At the r²SCAN level, a (001) slab of MnP-type CrP (film 8.8 angstroms in thickness) (remark: doubtful) shows a workfunction of 4.92 eV.

According to r²SCAN, a (11-20) slab of rhombohedral PdZnAl4 (R-3m, No. 166) (film 6.2 angstroms in thickness) has a workfunction of 4.53 eV.

At the GGA-PBE level, the (110) surface of Ni (Fm-3m) (3.7 Å film) shows a workfunction of 4.43 eV. In experiments on it, the work function is 5.04 eV (fcc, single crystal, (110) face, photoemission).

At the PW91 level, a (11-20) film of CoPdNi (approx. thickness 8 Å, Pt instead of the outermost Pd) shows a workfunction of 4.46 eV.

At the GGA-PBEsol level, a (001) slab of B32 NaTl (film 5.6 angstroms in thickness) shows a workfunction of 2.89 eV.

According to r²SCAN, a (110) film of IrAl (approx. thickness 11 Å, Pt instead of the outermost Al) has a workfunction of 5.68 eV.

At the optB86b-vdW level, a (001) slab of orthorhombic MoFe2B4 (Immm, No. 71) (film 18.8 angstroms in thickness) shows a workfunction of 4.83 eV.

At the PBEsol+D3 level, a (100) slab of triclinic La3SiI5 (P-1, No. 2) (film 7.8 angstroms in thickness) shows a workfunction of 3.34 eV.

According to LDA, a sheet of monoclinic VSnS4 (P2/m, No. 10) (1L) has a workfunction of 6.12 eV.

At the GGA-PBEsol level, a (110) slab of tetragonal VAu4 (I4/m, No. 87) (film 13.6 angstroms in thickness) shows a workfunction of 5.00 eV.

According to r²SCAN, a (11-20) slab of hexagonal WCo (P-6m2, No. 187) (film 6.7 angstroms in thickness) (remark: doubtful) has a workfunction of 4.15 eV.

According to GGA-PBEsol, the (11-20) surface of VNbN2 (P-6m2) (8.5 Å film) has a workfunction of 4.04 eV.

At the LDA level, a (11-20) slab of hexagonal CaIn2 (P63/mmc, No. 194) (film 7.3 angstroms in thickness) shows a workfunction of 3.68 eV.

At the rev-vdW-DF2 level, a (11-20) slab of hexagonal AlB2 (P6/mmm, No. 191) (film 6.0 angstroms in thickness) shows a workfunction of 5.04 eV.

At the GGA-PBEsol level, the (100) surface of PdNiGeSi (Pmn21) (3.4 Å film) shows a workfunction of 4.74 eV.

At the HSE level, a sheet of rhombohedral graphite (C) (4L) shows a workfunction of 4.35 eV. In experiments on C (bilayer graphene, P63/mmc), the work function is 4.69 eV (few layers, 2 layers, 300 K, scanning Kelvin probe microscopy).

At the GGA-PBE level, a (001) slab of orthorhombic Ti2CN (Pmmn, No. 59) (film 18.1 angstroms in thickness) shows a workfunction of 3.83 eV.

According to GGA-PBE, bismuth substituting for tellurium (BiTe) (next to 2 Mo and 1 W) in a sheet of WMoTe4 (on 1 of 24 sublattice sites) has a workfunction of 4.72 eV.

According to GGA-PBEsol, a (11-20) slab of rhombohedral TiTaC2 (R-3m, No. 166) (film 9.3 angstroms in thickness) has a workfunction of 4.07 eV.

According to GGA-PBEsol, a (11-20) slab of trigonal Ti2ZrCN2 (P3m1, No. 156) (film 7.7 angstroms in thickness) has a workfunction of 3.18 eV.

At the GGA-PBE level, a (110) slab of monoclinic Cr3Se4 (film 10.5 angstroms in thickness) shows a workfunction of 4.89 eV.

At the GGA-PBEsol level, a (110) slab of tetragonal HfW2CrN2 (P4mm, No. 99) (film 6.4 angstroms in thickness) (remark: doubtful) shows a workfunction of 3.63 eV.

According to GGA-PBE, a (10-10) slab of trigonal Ag2F (P-3m1, No. 164) (film 5.0 angstroms in thickness) has a workfunction of 5.90 eV.

According to GGA-PBEsol, a (110) slab of galena (PbS) (film 18.8 angstroms in thickness) (remark: doubtful) has a workfunction of 4.07 eV. In experiments on PbS (Fm-3m), the work function is 4.8 eV.

According to PW91, a (11-20) slab of trigonal B3As2Sb (P3m1, No. 156) (film 5.2 angstroms in thickness) has a workfunction of 5.22 eV.

According to GGA-PBEsol, a (100) slab of tetragonal Re3Ir (I4/mmm, No. 139) (film 3.9 angstroms in thickness) has a workfunction of 4.85 eV.

According to LDA, a sheet of NbSnPtSe2S4 (remark: doubtful) has a workfunction of 4.96 eV.

At the PBE+D3(BJ) level, a sheet of hexagonal HfTe2 (P63mc, No. 186) (1L) shows a workfunction of 4.69 eV.

According to GGA-PBE, the (001) surface of Pd4Se (P-421c) (5.6 Å film) has a workfunction of 4.87 eV.

At the r²SCAN level, a (010) slab of orthorhombic WMoO4 (Cmmm, No. 65) (film 14.0 angstroms in thickness) shows a workfunction of 5.30 eV.

At the WC level, the (001) surface of MnP-type PdSi (Pnma) (6.2 Å film) shows a workfunction of 4.50 eV.

According to r²SCAN, a (110) slab of tetragonal ZrTiN2 (P4/mmm, No. 123) (film 8.9 angstroms in thickness) has a workfunction of 2.16 eV.